DFT results

[SCAN] AlB2-type NbB₂ (space group P6/mmm, No. 191): D(E) averaged from about 0.2 eV below to about 0.2 eV above E_F = 0.329 states/eV per atom, mean Fermi speed = 8.591 10⁵ m/s
[PET-MAD-S 1.6 (machine-learned potential)] hexagonal HfB₂, P = 5 GPa: frequency of the lowest Γ-point optical mode (negative values denote imaginary frequencies) = 446.3 cm^-1
[PBEsol] intermetallic NaIn₂ (space group P6₃/mmc, No. 194): mass density = 5.426 g/cm^3, mean distance to the closest neighbouring atom = 3.044 Å, lattice parameter a = 5.007 Å, unit-cell parameter c = 7.123 Å, average Na-site bond length (14 nearest neighbors) = 3.422 Å
[PBEsol] magnesium zinc selenide MgZnSe₂ (space group R3̄m, No. 166) (remark: doubtful): low-frequency dielectric constant = 35.1
[PBEsol] hcp Hf (space group P63/mmc), at 1 GPa: ρ(300 K) = 29.4 uOhm cm [measured: Hf (P63/mmc) at ambient pressure: resistivity = 33.1 μΩ cm (polycrystal, 293 K, handbook value)]
[r²SCAN] intermetallic Nb₆SnPb (space group Pm3̄, No. 200): atomic volume = 18.9 Å³/atom
[PBEsol] scandium indium nitride ScInN₂ (space group R3̄m, No. 166): elastic stiffness c13 = 102.0 GPa, elastic stiffness c33 = 359.8 GPa, elastic stiffness c44 = 85.16 GPa, Voigt-Reuss-Hill Poisson ratio ν_VRH = 0.264, polycrystalline longitudinal sound velocity = 7.214 km s⁻¹, transverse wave speed c_T in a polycrystalline solid = 4.085 km s⁻¹
[PET-OMAD-S (machine-learned potential)] barium strontium fluoride Ba₃SrF₈ (space group Pm3̄m, No. 221): transverse wave speed c_T in a polycrystalline solid = 2.224 km s⁻¹, Debye characteristic temperature from elastic data = 280.1 K
[PBE0] gallium aluminum arsenide Ga₂AlAs₃ (space group I4̄m2, No. 119): theoretical E_g^dir = 2.324 eV
[PBEsol] marcasite FeS₂ (space group Pnnm, No. 58): bulk modulus = 174 GPa [measured: bulk modulus = 146.5 GPa (marcasite, 298 K, DAC XRD compression)]
[PET-MAD-S 1.6 (machine-learned potential)] δ′-NbN, (0001) in-plane biaxial strain of +2%: elastic strain energy = 16.48 meV atom⁻¹, mean biaxial stress (tension positive) = 11.98 GPa
[r²SCAN] alpha-Ti (space group P63/mmc), +3% biaxial strain in the (0001) plane: D(E) averaged from about 0.2 eV below to about 0.2 eV above E_F = 0.927 states/eV per atom, mean Fermi speed = 3.123 10⁵ m/s, directionally averaged bare plasma frequency = 3.999 eV, intraband plasma energy for polarisation parallel to the basal plane = 4.078 eV, unscreened plasma frequency along c = 3.837 eV, ⟨ρλ⟩ (orientational average) = 11.78 10⁻¹⁶ Ω m² [measured: unstrained Ti (P63/mmc): plasma energy = 2.52 eV (Drude fit by eye to infrared optical constants)]
[PBE] Ir, ε_[001] = +2.4%, uniaxial: atomic volume = 14.7 Å³/atom [measured: unstrained Ir (Fm-3m): volume = 14.15 Å³/atom (diffraction)]
[PBEsol] scandium indium aluminum nitride ScInAl₂N₄ (space group P4mm, No. 99) (remark: doubtful): low-frequency dielectric constant = 336.8
[PBEsol] magnesium lead selenide Mg₃PbSe₄ (space group P4̄3m, No. 215): hole effective mass (harmonic mean over directions) = 0.702 m0, Hill-averaged shear modulus G_H = 4.55 GPa, Hill Young's modulus E_H = 13.19 GPa, elastic stiffness c11 = 51.23 GPa, elastic stiffness c12 = 39.22 GPa
[PBE] rutile SnO₂, (001) in-plane biaxial strain of -2%: elastic strain energy = 9.147 meV atom⁻¹, mean biaxial stress (tension positive) = -5.635 GPa
[PBE] Li3In2 (space group R-3m): D(E) averaged from about 0.2 eV below to about 0.2 eV above E_F = 0.207 states/eV per atom
[GW (G0W0@PBE)] GaAlN2 (space group R-3m), +1.6% uniaxial strain along [0001]: theoretical E_g^dir = 4.066 eV
[PBEsol] NaAlSi (space group P4/nmm): bulk modulus = 43 GPa
[rVV10] half-Heusler TiCoSb, (001) in-plane biaxial strain of +2.4%: elastic strain energy = 15.46 meV atom⁻¹, mean biaxial stress (tension positive) = 5.995 GPa
[r²SCAN] intermetallic W₃Nb₂ (space group R3̄m, No. 166): in-plane ρ_0 × λ (⊥ c) = 9.529 10⁻¹⁶ Ω m², ρλ product along [001] = 11.13 10⁻¹⁶ Ω m², Voigt-Reuss-Hill Poisson ratio ν_VRH = 0.327, polycrystalline longitudinal sound velocity = 5.150 km s⁻¹, transverse wave speed c_T in a polycrystalline solid = 2.613 km s⁻¹, Debye characteristic temperature from elastic data = 341.5 K
[AM05] intermetallic RhAgCu₂ (space group P4/mmm, No. 123): D(E) averaged from about 0.2 eV below to about 0.2 eV above E_F = 0.607 states/eV per atom, mean Fermi speed = 4.527 10⁵ m/s
[PET-MAD-S 1.6 (machine-learned potential)] Al₄AsSb₃ (space group P4̄m2, No. 115): frequency of the lowest Γ-point optical mode (negative values denote imaginary frequencies) = 61.52 cm^-1
[PET-OMat-S (machine-learned potential)] MgZn₂S₂Se (space group I4̄m2, No. 119): Hill-averaged shear modulus G_H = 26.03 GPa, Hill Young's modulus E_H = 68.16 GPa, elastic stiffness c11 = 103.3 GPa, elastic stiffness c12 = 27.24 GPa, elastic stiffness c13 = 48.31 GPa, elastic stiffness c33 = 80.87 GPa